Computed values

Task: estimate the LDA result for a sheet of SnCuS2 in P4mm (3 layers) (remark: doubtful).
Answer: workfunction 4.44 eV

Task: estimate the PBE result for VMoCo<sub>2</sub>Si<sub>2</sub> in #115 (remark: doubtful).
Answer: DOS within ~0.4 eV of E<sub>F</sub> 0.738 states/eV per atom

Q: What does LDA give for the (11-20) surface of NbSiC<sub>2</sub> in #186 (film thickness 6.4 Å)?
A: The DOS within ~0.2 eV of E<sub>F</sub> is 0.339 states/eV per atom.

Q: What does r2SCAN give for the (010) surface of ordered Ge<sub>0.5</sub>Si<sub>0.5</sub>O<sub>2</sub> in #14 (film thickness 8.7 Å)?
A: The surface energy σ is 1.22 J/m².

Task: estimate the LDA result for a nanosheet of TiSnSe<sub>4</sub> in #10 (1 layer thick).
Answer: DOS within ~0.2 eV of E<sub>F</sub> 0.213 states/eV per atom

Task: estimate the PBEsol result for the point defect F<sub>O</sub> in alpha-cristobalite germanium dioxide in #92 (1 out of 16).
Answer: net spin magnetisation per cell 1 μB and largest on-site spin moment 0.131 μB

Q: What does PBE give for monoclinic InGaO<sub>3</sub> in #12 (remark: doubtful: it includes the strain energy of another functional's geometry)?
A: The formation energy per atom is -1.64 eV per atom.

Task: estimate the LDA result for the (0001) surface of hcp Li in P63/mmc (10.2 Å film).
Answer: DOS within ~0.2 eV of E<sub>F</sub> 0.529 states/eV per atom

Q: What does r2SCAN give for the (100) surface of MnP-type nickel monosilicide in #62 (film thickness 5.2 Å)?
A: The DOS within ~0.2 eV of E<sub>F</sub> is 0.654 states/eV per atom.

Task: estimate the PBE result for the (100) surface of CsO<sub>3</sub>Cl in #31 (film thickness 9.8 Å).
Answer: electron affinity 1.11 eV

Task: estimate the LDA result for ordered W<sub>0.5</sub>Mo<sub>0.5</sub>SSe in #6.
Answer: calculated maximum gap around the Fermi energy 0.765 eV and calculated energy gap between occupied and unoccupied states 0.765 eV
When W0.5Mo0.5SSe (alloy, P63/mmc) is measured, the optical gap is 1.74 eV (nanostructure, UV-Vis absorbance).

Q: What does MACE-MPA-0 (machine-learned potential) give for RuNiSi4 in P4/mmm (remark: doubtful: it relaxed to a cell whose proportions differ from the given one's by over 8%)?
A: The second-order elastic constant C<sub>44</sub> is 39.34 GPa.